First-principles data

Task: estimate the HSE06@PBE result for GeSi2N4 [P2_1/m] ((010) biaxial strain, ε = -0.5%).
Answer: computed band gap 5.28 eV

Task: estimate the PBE result for Rh6B2Sn5 [P-62m].
Answer: density of states within about 0.4 eV of the Fermi level 0.306 states/eV per atom

Q: What does PBEsol give for a freestanding sheet of Bi2S3 (strained -1% along both in-plane axes)?
A: The hole mass (harmonic mean over directions) is 0.867 m_e, the energy relative to the unstrained cell is 1.770 meV/atom and the mean in-plane stress, positive in tension is -0.991 N/m.

As measured, Al (Fm-3m) at ambient pressure has a volume of 16.60 Å³/atom (diffraction).
Task: estimate the r2SCAN result for dhcp Al (P = 1.5 GPa).
Answer: volume 15.7 Å³/atom

Experimentally, NbAs (I41md) has a bulk modulus of 180 GPa (tetragonal, high-pressure XRD).
Task: estimate the PBEsol result for NbAs [I4_1md].
Answer: bulk modulus 170 GPa

Q: What does LDA give for a freestanding sheet of MoS2?
A: The density of states within about 0.2 eV of the Fermi level is 0.427 states/eV per atom.

Q: What does MACE-MPA-0 (machine-learned potential) give for GeCO4 [F-43m] (remark: without LO-TO splitting)?
A: The highest zone-center phonon is 1196 cm-1.

Q: What does optB88-vdW give for rhombohedral double perovskite TaBiBa2O6 (uniaxially strained by +2% along [0001])?
A: The hole mass (harmonic mean over directions) is 0.436 m_e, the energy relative to the unstrained cell is 2.596 meV/atom and the uniaxial stress, positive in tension is 2.478 GPa.